Crystal & Symmetry & Case & Functional & V/N [Å3/atom] & experiment \\
\hline
monoclinic BaPbN$_{2}$C$_{2}$S$_{2}$Cl$_{2}$ & Pm, #6 & uniaxially strained by -2.4% along [010] & WC & 21.3 & - \\
monoclinic Sc$_{3}$NiBC$_{3}$ & Cm, #8 & - & PBE & 11.7 & - \\
TiSiC2 & P63mc & - & PET-OMat-S (machine-learned potential) & 11.9 & - \\
anatase HfO2 & I41/amd & - & r2SCAN & 13.8 & HfO2 (P21/c): volume = 11.53 Å³/atom (diffraction) \\